Computed values

Q: What does rSCAN give for Pt4SO3 in I-42m (remark: doubtful: it includes the strain energy of another functional's geometry)?
A: The energy relative to the composition-weighted average of PtS and PtO in their P42/mmc forms is 9.822 meV per atom.

Task: estimate the HSE06+D3(BJ) result for Sb2Se2Te in R3m (+0.5% uniaxial strain along [0001]).
Answer: calculated E_gap 0.5 eV

Task: estimate the HSE06+BSE result for MnHfF6 in Fm-3m.
Answer: electron–hole binding energy of the lowest direct excitonic state 2.281 eV and refractive index at λ = 589 nm from the Bethe–Salpeter equation 1.413

Task: estimate the DFT (r2SCAN) result for BaSb2Al2O7 in R32 (uniaxially strained by +2.4% along [11-20], zero transverse strain).
Answer: avg. NN distance rNN 1.878 Å, minimum first-shell coordination distance d_min of Al 1.717 Å and distance from Al to its farthest first-shell neighbor 1.778 Å

Q: What does hybrid DFT (HSE06) give for Mg2AsP7 in P1 (under biaxial strain of +2% in the (001) plane, other dimensions fixed)?
A: The calculated minimum direct band gap is 1.344 eV, the energy difference ΔE with respect to the unstrained lattice is 6.579 meV per atom and the avg. in-plane stress (+ = tension) is 2.511 GPa.

Q: What does rigid-ion Morse (force field) give for BaSrO2 in Pmma (periodic 1/1 multilayer)?
A: The cell volume per atom is 19 Å³ per atom.

Q: What does DFT (r2SCAN) give for SrAl2S2Se2 in Cccm?
A: The calculated density is 3.389 g/cm³, the avg. NN distance rNN is 2.431 Å, the a-axis lattice constant is 6.094 Å, the unit-cell edge length b is 10.75 Å, the length of lattice vector c is 10.88 Å and the average distance from the Al site to its 4 nearest neighbors is 2.333 Å.

Task: estimate the PET-OMat-S (machine-learned potential) result for LaRuNi in Imma.
Answer: lowest zone-center optical phonon frequency (negative if imaginary) 82.87 1/cm

Task: estimate the HISS result for Cu2AlBS4 in I-4 (+1.6% (001) biaxial strain).
Answer: cell volume per atom 16 Å³ per atom

Q: What does PBEsol on HSE06 bands+SOC give for Ga2AlPAs2 in P3m1 (4 GPa)?
A: The one-third of the trace of the electron mobility tensor at 300 K is 324.8 cm² V⁻¹ s⁻¹, the mobility of electrons within the basal plane at T = 300 K is 336.7 cm² V⁻¹ s⁻¹, the c-axis electron mobility μn (300 K) is 300.9 cm² V⁻¹ s⁻¹, the directionally averaged hole mobility at 300 K is 574.6 cm² V⁻¹ s⁻¹, the mobility of holes parallel to the basal plane at T = 300 K is 783.9 cm² V⁻¹ s⁻¹ and the c-axis μp at 300 K is 156.0 cm² V⁻¹ s⁻¹.

Task: estimate the DFT (PBEsol) result for In4BPSb4 in R3m.
Answer: compression modulus 51 GPa

Task: estimate the LC-ωPBE result for Li2SiSSe2 in Imm2.
Answer: calculated E_gap 6.3 eV

Q: What does DFT (PBEsol) give for Rb2KAu3Bi2 in R-3m (at 2 GPa)?
A: The cell volume per atom is 30 Å³ per atom.

Task: estimate the G0W0+BSE result for cubic Li3Sb.
Answer: refractive index at λ = 589 nm from the Bethe–Salpeter equation 3.707

Task: estimate the DFT (PBEsol) result for ZrNb2Pt in P42/mmc.
Answer: elastic stiffness coefficient c33 352.0 GPa, elastic stiffness coefficient c44 67.33 GPa, VRH Poisson's ratio 0.302, polycrystalline P-wave velocity 5.346 km s⁻¹, transverse wave speed cT in a polycrystalline solid 2.848 km s⁻¹ and Debye temperature ΘD from the average sound velocity 363.5 K

Q: What does DFT (PBEsol) give for Ga2AsSb in P3m1?
A: The compression modulus is 58 GPa.

Q: What does PET-OMat-S (machine-learned potential) give for LaLuZrGa2 in I-4m2 (at 2 GPa) (remark: without LO-TO splitting)?
A: The highest-frequency Γ mode without LO–TO splitting is 217 1/cm.

Task: estimate the r2SCAN+D3(BJ) result for NbSO in Pm.
Answer: average bond length from O to its 4 closest atoms 2.223 Å and average bond length from S to its 4 closest atoms 2.557 Å

Experimentally, unstrained TaS2 (2H, P63/mmc) has a highest zone-centre phonon of 400 cm⁻¹ (Raman spectroscopy).
Q: What does r2SCAN+D3(BJ) give for 2H-TaS2 (-1.5% (0001) biaxial strain) (remark: without LO-TO splitting)?
A: The highest-frequency Γ mode without LO–TO splitting is 411 1/cm.

Task: estimate the PET-MAD-S 1.6 (machine-learned potential) result for Mo2CuGa in Pmmm.
Answer: E_f 0.1 eV atom⁻¹

Q: What does DFT (PBEsol) give for Ba4SbAs in P4/mmm (in the Sr4SbAs lattice)?
A: The ρλ figure of merit for c-axis transport is 37.11 10⁻¹⁶ Ω m².

Task: estimate the DFT (PBEsol) result for Sr4ZnCdBi4 in Cm.
Answer: cell volume per atom 33 Å³ per atom

Q: What does hybrid DFT (HSE06) give for tetragonal SiS2 in I-42d (-1.6% (100) biaxial strain)?
A: The calculated E_gap is 4.1 eV.

As measured, CsHF2 (I4/mcm) has a formation enthalpy of -923.8 kJ/mol (single crystal, 298 K).
Q: What does vdW-DF give for CsHF2 in R-3m?
A: The E_f is -2.5 eV atom⁻¹.

Task: estimate the DFT (PBEsol) result for In2GaAl3As4Sb2 in Cm.
Answer: compression modulus 58 GPa

Task: estimate the hybrid DFT (HSE06) result for Na2Ni2PdSe4 in C2/m.
Answer: electron band mass 0.47 m₀

Task: estimate the DFT (r2SCAN) result for Pb4CdSTe4 in R-3m (+2% uniaxial strain along [1-100]).
Answer: calculated minimum direct band gap 0.968 eV

Task: estimate the hybrid DFT (HSE06) result for Ag4Cd2Si2SeS7 in Pm.
Answer: highest phonon frequency at q = 0 for the cell used in the calculation 518.1 1/cm and energy relative to the composition-weighted average of Ag2CdSiS4 and Ag2CdSiSe4 in their Pmn21 forms 3.446 meV per atom

Task: estimate the PET-OMat-S (machine-learned potential) result for HfWZr2C4 in Pmmm.
Answer: isotropic shear modulus μ (Hill approximation) 176.5 GPa, isotropic Young's modulus in the Voigt–Reuss–Hill (VRH) scheme 428.8 GPa, VRH Poisson's ratio 0.214, polycrystalline P-wave velocity 6.917 km s⁻¹, transverse wave speed cT in a polycrystalline solid 4.170 km s⁻¹ and Debye temperature ΘD from the average sound velocity 597.6 K

Experiment gives unstrained SiO2 (P3121) a volume of 12.58 Å³/atom (diffraction).
Task: estimate the SevenNet-0+D3(BJ) (machine-learned potential) result for SiO2 in C2 (-0.8% biaxial strain in the (010) plane).
Answer: cell volume per atom 15 Å³ per atom

Task: estimate the hybrid DFT (HSE06) result for FeIr3 in P63/mmc (remark: not the ground state).
Answer: E_f -0.1 eV atom⁻¹

Q: What does DFT (PBEsol) give for CaRu2S2O4 in C2 (remark: doubtful)?
A: The magnetic moment is 0.0 μ_B/atom.